DFT results

With PBEsol, we obtain for tetragonal SrF2 in P4/nmm an elastic stiffness coefficient c33 of 149.1 GPa, an elastic stiffness coefficient c44 of 16.96 GPa, a ν_VRH of 0.336, a longitudinal sound velocity vl (polycrystalline) of 4.582 km s⁻¹, a polycrystalline shear wave velocity of 2.279 km s⁻¹ and a Debye characteristic temperature from elastic data of 310.0 K. When SrF2 (Fm-3m) is measured, the Debye temperature is 380 K (from elastic constants, ultrasonic elastic constants at low temperature). When SrF2 (cubic, Fm-3m) is measured, the Poisson's ratio is 0.29 (polycrystal, 293 K). When SrF2 (fluorite, Fm-3m) is measured, the longitudinal speed of sound is 5.248 km/s (295 K, Hill average of single-crystal constants, ultrasonic pulse) and the transverse speed of sound is 2.92 km/s.
With PBEsol, we obtain for trigonal ZrMoN2 in P3m1 a theoretical band gap of 0.0 eV.
Calculations on tetragonal WOBr4 in I4 with B3PW91 yield a theoretical direct band gap of 2.137 eV.
Calculations on ScICl in C2/m with rev-vdW-DF2 yield a lattice constant a of 14.12 Å, a unit-cell edge length b of 3.805 Å, a c-axis lattice parameter of 6.394 Å, a density of 4.209 g/cm³ and a mean nearest-neighbour distance of 2.699 Å.
With PBEsol+SOC, we obtain for tetragonal EuCu2Si2 in I4/mmm (P = 16 GPa) a mean density of states in a window of roughly ±0.2 eV centred on EF of 1.148 states/eV per atom, a highest spin magnetic moment among all atomic sites of 6.295 Bohr magnetons and a largest magnitude of the atomic orbital moment μL of 0.564 Bohr magnetons.
Calculations on monoclinic PdCo2Pt5Ni2 in P2/m (+2% uniaxial deformation along [100], cell otherwise fixed) with vdW-DF2 yield a mean density of states in a window of roughly ±0.2 eV centred on EF of 1.236 states/eV per atom, a spin polarization ratio near the Fermi energy of -48.22 % and a highest spin magnetic moment among all atomic sites of 1.838 Bohr magnetons.
Calculations on orthorhombic Ga6N3P2As in Pmm2 with MACE-MPA-0 (machine-learned potential) yield a heat of formation of -0.2 eV per atom.
With SCAN, we obtain for hexagonal Lu2CN2O2 in P63/mmc a theoretical direct band gap of 4.164 eV.
Calculations on Kr in Fm-3m (at 4 GPa) with LDA yield a hole effective mass (harmonic mean over directions) of 0.939 m_0.
With r2SCAN, we obtain for delafossite AgGaO2 in R-3m (+1.6% uniaxial deformation along [0001], cell otherwise fixed) an electron band mass of 0.33 m_0.
With PET-OMat-S (machine-learned potential), we obtain for Fe3Ir in P4/mmm (+2.4% biaxial strain in the (001) plane) an E_strained − E_unstrained of 10.65 meV/atom and a mean biaxial stress (tension positive) of 5.482 GPa.
With optB88-vdW, we obtain for tetragonal MgLuAg2 in P4/mmm a mean density of states in a window of roughly ±0.2 eV centred on EF of 0.528 states/eV per atom and a mean carrier speed at the Fermi energy of 6.331 10⁵ m/s.